Computed values

crystal	symmetry	system	method	remark	result	lab value
CuSn	R-3m	-	PET-OMAD-S (machine-learned potential)	-	volume 18.2 Å³ per atom	CuSn (P63/mmc): volume = 19.33 Å³/atom (diffraction)
IrPtW6	P4/mmm	-	DFT (PBE)	doubtful: it includes the strain energy of another functional's geometry	energy of formation 0.03 eV per atom	-
GeN8Si5	I-4	-	DFT (PBE)	-	static permittivity 9.8	-
BiTaP2Cl2	P-6m2	-	DFT-LDA	-	density of states within about 0.2 eV of the Fermi level 0.581 states/eV per atom	-
HHf2NaO5	Cm	-	DFT (PBE)	-	calculated band gap 3.01 eV	-
alpha-OSn	P4/nmm	(001) biaxial strain, ε = +2.4%	DFT-LDA	-	calculated smallest direct gap 1.835 eV	unstrained OSn (P4/nmm): smallest direct gap = 2.5 eV
Ge2SSe	Pmn2_1	-	rev-vdW-DF2	-	lattice constant a 3.787 Å; lattice constant b 10.77 Å; lattice constant c 4.352 Å; density 4.796 g/cm³; mean distance to the nearest neighbour 2.515 Å	-
PbSi3C3Sn	P3m1	-	rev-vdW-DF2	-	volume 15.3 Å³ per atom	-
MoSi2Ti	Pmm2	-	r2SCAN meta-GGA	-	longest distance from Mo to its first shell of neighbours 3.119 Å	-
N2TaV	P-6m2	-	DFT (PBEsol)	without LO-TO splitting	top optical phonon 652 cm⁻¹	-
Cl2PSbSn2	-	2D slab, same cell size and shape as Sn2AsPCl2	PBEsol+D3(BJ)	doubtful	electron affinity 3.96 eV	-
Ga2In2S2SeTe	P31m	-	PBE+D3(BJ)	-	lattice constant a 6.712 Å; lattice constant c 16.44 Å; density 4.969 g/cm³; mean distance to the nearest neighbour 2.542 Å	-
In8S3Se5	P3m1	-	HSE06@PBE	-	calculated smallest direct gap 0.969 eV	-
Ir	-	-	DFT-LDA	-	density of states within about 0.2 eV of the Fermi level 0.881 states/eV per atom; mean Fermi velocity 8.148 10⁵ m/s	-
Se8SiSn3	P-3m1	-	MACE-MPA-0+D3(BJ) (machine-learned potential)	-	shear modulus (Hill average) 16.67 GPa; Young's modulus (Hill average) 42.11 GPa; elastic constant C11 96.99 GPa; elastic constant C12 33.79 GPa; elastic constant C13 9.34 GPa; elastic constant C33 27.48 GPa	-
Mn6O7Rb2	P4_2/mnm	-	r2SCAN meta-GGA	-	net moment 0.00 μB per atom	-
NbSb2Ta	Cc	-	DFT (PBEsol)	-	energy of formation -0.11 eV per atom	-
ClO8Pb2Se2V	P2_1	at 4 GPa	HSE06 hybrid DFT	-	calculated band gap 2.14 eV	ClO8Pb2Se2V (monoclinic) at ambient pressure: band gap = 2.41 eV
Ge2TaTi	Pmm2	-	DFT (PBE)	-	energy of formation -0.29 eV per atom	-
Al3In3N5P	P3m1	(0001) biaxial strain, ε = +1.6%	PET-OMAD-S (machine-learned potential)	-	energy relative to the unstrained cell 3.613 meV/atom; mean in-plane stress, positive in tension 2.678 GPa	-
GaS	R-3m	-	PBEsol+D3	-	volume 21.0 Å³ per atom	GaS (P63/mmc): volume = 21.57 Å³/atom (diffraction)
CuLaS4Y	I4mm	at 5 GPa	DFT (PBEsol)	-	lattice constant a 4.169 Å; lattice constant c 15.13 Å; density 5.298 g/cm³; mean distance to the nearest neighbour 2.454 Å; shortest distance from Cu to its first shell of neighbours 2.221 Å; longest distance from Cu to its first shell of neighbours 2.248 Å	-
IrPtReV	Pmm2	(001) biaxial strain, ε = -4.5%	PET-MAD-S 1.6 (machine-learned potential)	-	energy relative to the unstrained cell 116.4 meV/atom; mean in-plane stress, positive in tension -33.68 GPa	-
As3CsHgO6	R3	-	TPSS	-	hole mass (harmonic mean over directions) 0.948 m_e	-